1. Co2TiAl (P4/mmm, No. 123): GAM density of states within about 0.2 eV of the Fermi level 0.422 states/eV per atom, mean Fermi velocity 3.369 10⁵ m/s, spin polarisation near the Fermi level 65.49 %, largest spin moment on one atom 0.743 μB; vs lab value: Co2TiAl (Fm-3m): ordered moment = 0.35 μB (for Co)
2. chromium monosilicide (P2_13, No. 198): WC density of states within about 0.2 eV of the Fermi level 1.034 states/eV per atom
3. Zn5Cu4 (I4/mmm), at 12 GPa: HSEsol density of states within about 0.2 eV of the Fermi level 0.167 states/eV per atom
4. ScIrGa2 (Cmcm), +3% uniaxial strain along [010]: optB88-vdW density of states within about 0.2 eV of the Fermi level 0.639 states/eV per atom
5. CdSc3O (Pm-3m, No. 221): DFT (LDA) density of states within about 0.2 eV of the Fermi level 0.458 states/eV per atom
6. La2Cu3Ge (Pmm2, No. 25): r²SCAN+SOC density of states within about 0.2 eV of the Fermi level 0.532 states/eV per atom
7. Pt3Cd (Cmmm, No. 65), in the Pt3In lattice: r²SCAN+SOC density of states within about 0.2 eV of the Fermi level 0.735 states/eV per atom, mean Fermi velocity 4.165 10⁵ m/s
8. BaSr3Zn2 (P4mm), +2% uniaxial strain along [001]: DFT (r2SCAN) density of states within about 0.2 eV of the Fermi level 0.821 states/eV per atom, energy relative to the unstrained cell 1.548 meV/atom, uniaxial stress, positive in tension 0.601 GPa
9. MgRh5 (R32): HISS density of states within about 0.2 eV of the Fermi level 0.837 states/eV per atom
10. MnCo2Ga3 (P4/mmm, No. 123), -2.4% biaxial strain parallel to (110): HLE17 density of states within about 0.2 eV of the Fermi level 0.546 states/eV per atom, spin polarisation near the Fermi level -5.68 %, largest spin moment on one atom 3.416 μB
11. Al5PN2Sb2 (Imm2, No. 44): DFT (LDA) density of states within about 0.2 eV of the Fermi level 0.290 states/eV per atom
12. LaCuO3 (R-3c), -1.2% uniaxial strain along [0001]: DFT (PBEsol) density of states within about 0.2 eV of the Fermi level 0.272 states/eV per atom, energy relative to the unstrained cell 1.006 meV/atom, uniaxial stress, positive in tension -2.424 GPa
13. LaNiCuGa (R3m, No. 160), uniaxial strain ε = +1.5% along [1-100]: DFT (r2SCAN) density of states within about 0.2 eV of the Fermi level 0.665 states/eV per atom, mean Fermi velocity 4.061 10⁵ m/s, energy relative to the unstrained cell 1.454 meV/atom, uniaxial stress, positive in tension 1.624 GPa
14. ZrTa2C2 (Immm): DFT (PBEsol) density of states within about 0.2 eV of the Fermi level 0.312 states/eV per atom
15. ScZr2MgN (P4/mmm, No. 123), +2.4% biaxial strain parallel to (001): HISS density of states within about 0.2 eV of the Fermi level 0.392 states/eV per atom, energy relative to the unstrained cell 18.69 meV/atom, mean in-plane stress, positive in tension 6.485 GPa
16. V4GaGe (P4/mmm, No. 123), -1% biaxial strain parallel to (001): AM05 density of states within about 0.2 eV of the Fermi level 0.745 states/eV per atom, energy relative to the unstrained cell 2.972 meV/atom, mean in-plane stress, positive in tension -3.531 GPa